First-principles data

LaNi₂Si [R3̄m, no. 166] | DFT (LDA) | cell volume per atom 16.6 A^3/atom [experiment: volume = 17.63 Å³/atom (293 K, diffraction)]
HfPtSi [F4̄3m, no. 216] | DFT (PBE) | cell volume per atom 18.9 A^3/atom [experiment: HfPtSi (Pnma): volume = 15.91 Å³/atom (diffraction)]
magnesium sulfide (MgS) [P4₂/mnm, no. 136] | MACE-MPA-0 (machine-learned potential) | cell volume per atom 24.4 A^3/atom [experiment: MgS (Fm-3m): volume = 17.61 Å³/atom (diffraction)]
NiAg₂ [Fmmm, no. 69] | MACE-MPA-0 (machine-learned potential) | cell volume per atom 15.6 A^3/atom
ZrSi2-type hafnium digermanide | DFT (r2SCAN) | cell volume per atom 17.7 A^3/atom [experiment: volume = 18.03 Å³/atom (diffraction)]
Sc₂SeTe₂ [R3̄m, no. 166] | rev-vdW-DF2 | cell volume per atom 27.0 A^3/atom
ilmenite-type magnesium metagermanate [R3̄, no. 148] | DFT (PBE) | cell volume per atom 10.1 A^3/atom [experiment: volume = 9.67 Å³/atom (diffraction)]
CsTlIBr₂ [P4/mmm, no. 123] | DFT (LDA) | cell volume per atom 38.9 A^3/atom
InB₃N₄ [P4̄3m, no. 215] | PET-OMAD-S (machine-learned potential) | cell volume per atom 8.0 A^3/atom
V₄MoWO₁₆ [C2, no. 5] | PET-OMat-S (machine-learned potential) | cell volume per atom 13.5 A^3/atom
wurtzite AlP [P63mc] | GFN1-xTB (tight binding) | cell volume per atom 21.5 A^3/atom
GeSi₂ [Imm2, no. 44] | PET-OMAD-S (machine-learned potential) | cell volume per atom 20.8 A^3/atom
R-niobium pentoxide | DFT (PBE) | cell volume per atom 14.3 A^3/atom [experiment: volume = 14.64 Å³/atom (diffraction)]
CdPb₃O₄ [P4mm, no. 99] | PBE+D3(BJ) | cell volume per atom 19.0 A^3/atom
Cd₃ZnSe₄ [P4̄3m, no. 215] | PBEsol+D3 | cell volume per atom 25.7 A^3/atom
ZrTi₃O₈ [Immm, no. 71] | TPSS | cell volume per atom 11.2 A^3/atom
CsRb₃Au₇Sn₂ [R3m, no. 160] | PET-OMat-S (machine-learned potential) | cell volume per atom 32.1 A^3/atom
gadolinium scandate (GdScO₃) [Pnma, no. 62] | MACE-MPA-0+D3(BJ) (machine-learned potential) | cell volume per atom 12.5 A^3/atom [experiment: volume = 12.47 Å³/atom (diffraction)]
Ge2Si [Imma] | PET-OMAD-S (machine-learned potential) | cell volume per atom 21.7 A^3/atom
SrPtGe3 [I4mm] | DFT (PBEsol) | cell volume per atom 20.3 A^3/atom
Ga₆Al₅InAs₃Sb₉ [Cm, no. 8] | DFT (PBEsol) | cell volume per atom 27.7 A^3/atom
Ga₅P₂As₃ [Imm2, no. 44] | MACE-MPA-0 (machine-learned potential) | cell volume per atom 22.5 A^3/atom
In₂NP [P3m1, no. 156] | DFT (PBEsol) | cell volume per atom 20.2 A^3/atom
Ta₂WMoS₈ [Cm, no. 8] | PBE+D3(BJ) | cell volume per atom 17.8 A^3/atom
CaSbAsO₆ [P312, no. 149] | DFT (r2SCAN) | cell volume per atom 12.5 A^3/atom
columbite titanium dioxide | PET-OMat-S (machine-learned potential) | cell volume per atom 10.5 A^3/atom [experiment: TiO2 (P42/mnm): volume = 10.41 Å³/atom (diffraction)]
LaY₃N₄ [Pm3̄m, no. 221] | PET-OMat-S (machine-learned potential) | cell volume per atom 15.8 A^3/atom
SnSi₂GeO₈ [Pm, no. 6] | DFT (PBE) | cell volume per atom 9.5 A^3/atom
HfZrTi₂O₈ [P422, no. 89] | MACE-MPA-0 (machine-learned potential) | cell volume per atom 10.8 A^3/atom
AgCrTiS₄ [Imma, no. 74] | MACE-MPA-0 (machine-learned potential) | cell volume per atom 19.6 A^3/atom
AgPS₃ [C2/m, no. 12] | PET-MAD-S 1.6 (machine-learned potential) | cell volume per atom 22.1 A^3/atom [experiment: volume = 21.13 Å³/atom (diffraction)]
In2Sc5N7 [C2/m] | DFT (PBEsol) | cell volume per atom 11.5 A^3/atom